Computed values

HSE06 gives TlTiSe2 [C2/c] a magnetic moment of 0.2 μB/atom. MACE-MPA-0 (machine-learned potential) predicts that Al2Ir [I4_1/amd] has a formation energy of -0.6 eV/atom. HSE06 predicts that SnPS3 [R-3] has a calculated smallest direct gap of 2.394 eV. PBEsol predicts that Ni2CuAl [Pmmn] has a density of states within about 0.2 eV of the Fermi level of 0.417 states/eV per atom. r2SCAN gives CaFe2BiO6 [R3] (ISPIN = 1) a calculated band gap of 0.0 eV. PBEsol gives Fe4Co4PtNi [Amm2] (10 GPa) a largest spin moment on one atom of 2.503 μB. TASK predicts that La2Pt4InSi3 [P-4m2] (+2% biaxial strain in (001), no Poisson relaxation) has a calculated band gap of 0.0 eV. r2SCAN predicts that ZrTa3C2 [C2/m] (in the unit cell of TiTa3C2) has a density of states within about 0.4 eV of the Fermi level of 0.431 states/eV per atom. HSE06 predicts that PbHg2BeTe4 [R3m] has a formation energy of -0.2 eV/atom. r2SCAN predicts that AuAlSnSe4 [C2] (C2 order) (remark: doubtful: it includes the strain energy of another functional's geometry) has an energy relative to the I-4 order of 26.38 meV/atom. RPA@r2SCAN gives Mo2CoB2 [Immm] a formation energy of -0.5 eV/atom. HSE06+BSE gives SOBr2 [P2_1/c] (1 GPa) a binding energy of the lowest direct exciton of 1.223 eV and an energy of the lowest bright exciton of 2.405 eV. r2SCAN predicts that Ag8Cu [C2/m] ((100) in-plane biaxial strain of +3%) has a lattice constant a of 9.603 Å, a lattice constant b of 2.949 Å, a lattice constant c of 12.21 Å, a density of 9.909 g/cm³, a mean distance to the nearest neighbour of 2.782 Å and a shortest distance from Cu to its first shell of neighbours of 2.672 Å. r2SCAN gives ordered W0.5Mo2.5Al [P-4m2] a calculated band gap of 0.0 eV. evGW@r2SCAN gives wolframite-type indium niobate (ε_[010] = +1.5%, uniaxial) an onset of strong absorption (10 per μm) of 5.795 eV, a reflectance at 589 nm of 12.52 %, a refractive index at 589 nm of 2.095, an extinction coefficient at 589 nm of 0.000, a refractive index at 193 nm of 3.216 and an extinction coefficient at 193 nm of 0.806. PBEsol gives TaMo6 [Fmmm] (remark: without LO-TO splitting) a highest zone-center phonon of 263 cm-1. PBEsol gives Y2Zr2S7 [C2/m] (remark: doubtful) an electron effective mass of 1.04 m_e. r2SCAN+D3(BJ) predicts that C5N4 [R3c] (+4.5% shear strain between [1-100] and [11-20]) has an energy relative to the unstrained cell of 0.896 meV/atom and a shear stress of 0.441 GPa. r2SCAN gives ZrPd6Ga [Cmmm] (Cmmm atomic arrangement) a density of states within about 0.4 eV of the Fermi level of 0.439 states/eV per atom and an energy relative to the P4/mmm order of 31.59 meV/atom. revTPSS predicts that CsRbPb2Br6 [P4/mmm] has a calculated smallest direct gap of 1.830 eV. AM05 predicts that LiCa2AgCl6 [R3] (+2% biaxial strain in (0001), no Poisson relaxation) has a calculated band gap of 3.7 eV. PBEsol predicts that Ni2In-type Mn2Sn [P6_3/mmc] (moments aligned ferromagnetically) has a volume of 15 Å³/atom. When Mn2Sn (P63/mmc) is measured, the volume is 15.23 Å³/atom (diffraction). r2SCAN gives Y3Ir2AgIn3 [P-62m] (at 4 GPa) a volume of 21 Å³/atom. PBEsol predicts that a sheet of TiSSe (remark: doubtful) has a work function of 5.4 eV.